With PBE, we obtain for a freestanding sheet of V2Se3S a magnetization M of 0.23 μB/atom. Calculations on Ta2CrC3 (Immm) (biaxial ε_∥ = -1%, (001) plane) with PBE yield a magnetization M of 0.37 μB/atom. Calculations on MnZn (Pm-3m) with PBE yield a magnetization M of 1.39 μB/atom. Calculations on NiAs-type iron monosulfide (P63/mmc) (cell parameters taken from FeSe) with PBE yield a magnetization M of 1.49 μB/atom. Calculations on cubic VFeSb (cell parameters taken from NbFeSb) with WC yield a magnetization M of 0.00 μB/atom. Calculations on HFeO2 (Pmn21) (+6.75% shear strain between [100] and [001]) with LDA yield a magnetization M of 0.25 μB/atom. Calculations on CoNiSi (F-43m) with LDA yield a magnetization M of 0.35 μB/atom. With HSE06, we obtain for a sheet of CoI2 a magnetization M of 0.33 μB/atom. With r²SCAN, we obtain for MnFeGaAs (P21) (biaxial ε_∥ = +2.25%, (010) plane) a magnetization M of 1.07 μB/atom. With r²SCAN, we obtain for Fe2SnSi (P-6m2) (at 9 GPa) a magnetization M of 0.88 μB/atom. When Ca2CrSbO6 (P21/c) is measured, the saturation moment per atom is 0.236 μB (powder, 5 K, magnetometry). Calculations on Ca2CrSbO6 (P21/m) with PBE+U yield a magnetization M of 0.00 μB/atom. Calculations on Ta3Mn3Sb2 (Pmm2) with rev-vdW-DF2 yield a magnetization M of 0.68 μB/atom.